Simulation summary

SrPdF₆ (space group No. 166) | DFT-r2SCAN | lattice constant a: 7.236 Å | c-axis lattice parameter: 6.924 Å | mass density: 4.888 g/cc | average distance from each atom to its closest neighbor: 2.009 Å
BaNbNiAs₂ (space group No. 119) | DFT-r2SCAN | lattice constant a: 4.029 Å | c-axis lattice parameter: 13.71 Å | mass density: 6.552 g/cc | average distance from each atom to its closest neighbor: 2.693 Å
AgZn₃InS₅ (space group No. 1) | DFT-PBEsol | lattice constant a: 6.386 Å | cell length b: 6.733 Å | c-axis lattice parameter: 10.30 Å | mass density: 4.594 g/cc | average distance from each atom to its closest neighbor: 2.344 Å
SrAg₂SiSSe₃ (space group No. 1) | DFT-r2SCAN | lattice constant a: 6.282 Å | cell length b: 6.347 Å | c-axis lattice parameter: 6.370 Å | mass density: 5.111 g/cc | average distance from each atom to its closest neighbor: 2.426 Å
SrMgPdGe₂ (space group No. 119) | DFT-r2SCAN | lattice constant a: 4.314 Å | c-axis lattice parameter: 11.17 Å | mass density: 5.808 g/cc | average distance from each atom to its closest neighbor: 2.722 Å
KLaS₂ (space group No. 166), ε_[1-100] = +3%, uniaxial | DFT-r2SCAN | lattice constant a: 4.381 Å | c-axis lattice parameter: 21.76 Å | mass density: 3.398 g/cc | average distance from each atom to its closest neighbor: 3.004 Å | smallest first-neighbour distance of sulfur: 2.917 Å | maximum distance from S to its first-shell neighbors: 3.304 Å; vs experiment: unstrained KLaS2 (R-3m): a = 4.265 Å (X-ray diffraction)
InGa₃Te₂Se₂ (space group No. 160) | r2SCAN+D3(BJ) | lattice constant a: 3.974 Å | c-axis lattice parameter: 50.09 Å | mass density: 5.359 g/cc | average distance from each atom to its closest neighbor: 2.557 Å | smallest first-neighbour distance of selenium: 2.525 Å | maximum distance from Se to its first-shell neighbors: 2.528 Å
PdNiGeSi (space group No. 26) | DFT-r2SCAN | lattice constant a: 3.444 Å | cell length b: 6.007 Å | c-axis lattice parameter: 5.428 Å | mass density: 7.860 g/cc | average distance from each atom to its closest neighbor: 2.352 Å
MgB (space group No. 166) | DFT-r2SCAN | lattice constant a: 3.120 Å | c-axis lattice parameter: 17.90 Å | mass density: 2.318 g/cc | average distance from each atom to its closest neighbor: 2.123 Å
CsAlS2 (space group Ama2) | DFT-r2SCAN | lattice constant a: 5.843 Å | cell length b: 12.72 Å | c-axis lattice parameter: 7.485 Å | mass density: 2.675 g/cc | average distance from each atom to its closest neighbor: 2.579 Å | mean bond length at the S site for 2-fold coordination: 2.257 Å
rhombohedral alite (Ca₃SiO₅), ε_[0001] = -0.5%, uniaxial | DFT-r2SCAN | lattice constant a: 7.126 Å | c-axis lattice parameter: 25.02 Å | mass density: 3.101 g/cc | average distance from each atom to its closest neighbor: 1.951 Å | smallest first-neighbour distance of silicon: 1.617 Å | maximum distance from Si to its first-shell neighbors: 1.656 Å; vs experiment: unstrained Ca3SiO5 (hatrurite, R3m): a = 7.15, c = 25.56 Å, density = 3.139 g/cm³ (298 K)
Zn4SSeTe2 (space group P3m1) | DFT-r2SCAN | lattice constant a: 4.124 Å | c-axis lattice parameter: 13.47 Å | mass density: 5.255 g/cc | average distance from each atom to its closest neighbor: 2.473 Å
Hg2ZnSeTe2 (space group I-4m2) | DFT-r2SCAN | lattice constant a: 4.448 Å | c-axis lattice parameter: 18.88 Å | mass density: 7.120 g/cc | average distance from each atom to its closest neighbor: 2.679 Å
MgV2O6 (space group C2/m), -1.6% biaxial strain in the (001) plane | DFT-r2SCAN (remark: doubtful: this method may have relaxed the cell to another structure than the given one) | lattice constant a: 9.599 Å | cell length b: 3.389 Å | c-axis lattice parameter: 7.112 Å | mass density: 3.212 g/cc | average distance from each atom to its closest neighbor: 1.730 Å | smallest first-neighbour distance of oxygen: 1.623 Å; vs experiment: MgV2O6 (C2/m): a = 9.279, b = 3.502, c = 6.731 Å (powder, X-ray diffraction, on the paper's own axes)
ZrV₄W (space group No. 216) | DFT-r2SCAN | lattice constant a: 7.141 Å | mass density: 8.735 g/cc | average distance from each atom to its closest neighbor: 2.666 Å
Pb₂Sn₂SSe₃ (space group No. 25), ε_[010] = -0.75%, uniaxial | DFT-r2SCAN | lattice constant a: 4.257 Å | cell length b: 6.038 Å | c-axis lattice parameter: 8.654 Å | mass density: 6.874 g/cc | average distance from each atom to its closest neighbor: 2.915 Å | smallest first-neighbour distance of selenium: 2.927 Å